DFT results

compound	symmetry	system	expt.	theory	remark	result
D022 VNi3	-	+1.5% (001) biaxial strain	unstrained VNi3 (I4/mmm): volume 11.31 Å³/atom (diffraction)	r2SCAN+rVV10	-	atomic volume 10.9 Å^3/atom
Ca2MoO5	C2	under an applied pressure of 6 GPa	-	PET-OMAD-S (machine-learned potential)	without LO-TO splitting	highest Γ-point phonon frequency 806 1/cm
Co4Rh	I4/m	-1% biaxial strain in the (001) plane	-	DFT (PBEsol)	-	lowest optical-branch frequency at the BZ center (negative for an imaginary mode) 168.3 1/cm
BaSr7Ge16	Pm	-	-	PET-OMat-S (machine-learned potential)	-	atomic volume 27.9 Å^3/atom
Mg2PbSiAs4	I-4	-	-	HSE06 hybrid DFT	-	C13 44.79 GPa; C33 72.64 GPa; C44 36.62 GPa; Poisson's ratio (Hill) 0.295; longitudinal wave speed cL in a polycrystal 4.422 km/s; transverse elastic wave velocity in the polycrystal 2.385 km/s
AuFeI4	I-4	at the lattice parameters of AgFeI4	-	rev-vdW-DF2	-	average DOS within approximately ±0.2 eV of the Fermi level 0.310 states/eV per atom; DOS spin polarization near EF 2.49 %; maximum atom-resolved spin moment 3.446 μ_B
In2Sn2BiSb	P-4m2	-	-	r2SCAN+rVV10+SOC	doubtful: the cell and its end members may not have kept one structure	ΔH_mix relative to InSnBi (F-43m) and InSnSb (F-43m) -3.299 meV/atom
MgHgTe2	Pmn2_1	-	-	HSE06 hybrid DFT	-	density ρ 6.248 g/cm3; mean nearest-neighbour distance 2.771 Å; lattice parameter a 4.277 Å; lattice constant b 8.689 Å; c lattice constant 6.867 Å; Te-site bond distance averaged over the first neighbor shell 2.902 Å
AuPdIn2	Pm	-	-	SevenNet-0 (machine-learned potential)	doubtful	arithmetic mean of the Voigt and Reuss shear moduli 10.56 GPa; E_VRH 30.22 GPa; Poisson's ratio (Hill) 0.430; longitudinal wave speed cL in a polycrystal 2.818 km/s; transverse elastic wave velocity in the polycrystal 0.984 km/s; Debye temperature from elastic wave velocities 122.1 K
Y3Ru2Pt	P4/mmm	-	-	DFT (PBEsol)	-	atomic volume 19.4 Å^3/atom
Pb2CdS3	Immm	-	-	DFT (PBEsol)	-	atomic volume 23.7 Å^3/atom
chalcopyrite AgTlSe2	-	-	AgTlSe2 (P-31m): volume 28.01 Å³/atom (diffraction)	BEEF-vdW	-	atomic volume 31.4 Å^3/atom